We ran WC on MoTiN₂ in P-3m1, no. 164 and found that its density of states within about 0.4 eV of the Fermi level is 0.340 states/eV per atom. We ran PBEsol+D3(BJ) on a 2D slab of portlandite (CaH₂O₂) (1-layer slab) and found that its cleavage energy is 0.7 J/m2. We ran BLYP on the (110) surface of CoCu3 in Pmmm (6.1 Å film) and found that its density of states within about 0.2 eV of the Fermi level is 0.820 states/eV per atom, its spin polarisation near the Fermi level is -57.76 % and its largest spin moment on one atom is 1.527 μB. When a neutral Pd-on-Ta antisite defect in PdTa₂Se₆ in C2/m, no. 12 (27-atom supercell) is calculated with rev-vdW-DF2, the mean outward shift of the defect site's first shell of neighbours is 0.051 Å and the largest shift of a host atom is 0.196 Å. We ran PET-OMat-S (machine-learned potential) on a Sn dopant on an Al site in AlGaO₃ in R-3, no. 148 (on 1 of 8 sublattice sites) and found that its substitution energy is 5.4 eV. When a 2D slab of 4H-gallium monoselenide (4L) is calculated with PBE0@PBE, the computed band gap is 2.6 eV. In experiments on GaSe (P63mc), the band gap is 3.0 eV (film, 2 layers, 77 K, scanning tunnelling spectroscopy). We ran DFT-r2SCAN on Hf₆C₅ (110) in C2/m, no. 12 (14.0 Å thick) (remark: doubtful: it includes the strain energy of another functional's geometry) and found that its surface energy is 2.9 J/m2. We ran SevenNet-l3i5 (machine-learned potential) on ordered Hf₀.₅Ti₀.₅H in Pm, no. 6 and found that its volume is 11 Å³/atom. We ran MACE-MPA-0 (machine-learned potential) on a Mg dopant on an In site in In₂Ge₂O₇ (indium digermanate) in Fd-3m, no. 227 (on 1 of 8 sublattice sites) and found that its substitution energy is -1.6 eV. When Mg4Te3S in Pm-3m is calculated with DFT-PBEsol, the volume is 24 Å³/atom. When ordered Mg₀.₅Zn₀.₅O (100) in Pmmn, no. 59 (6.1 Å thick) is calculated with DFT-PBE (remark: doubtful: the cells may differ in a second way, such as a distortion that only some of them made, so their differences needn't come from the stated change), the mean distance to the nearest neighbour is 1.990 Å, the distance between the film's outermost nuclei is 8.093 Å and the shortest distance between two atoms is 1.954 Å. When a neutral vacancy on the Nb sublattice (5-fold site) in ordered NbS₁.₅Te₀.₅ in Pmn2₁, no. 31 (vs. pure elements, 24 atoms/cell) is calculated with DFT-r2SCAN (remark: doubtful: it includes the strain energy of another functional's geometry), the formation energy is 4.0 eV.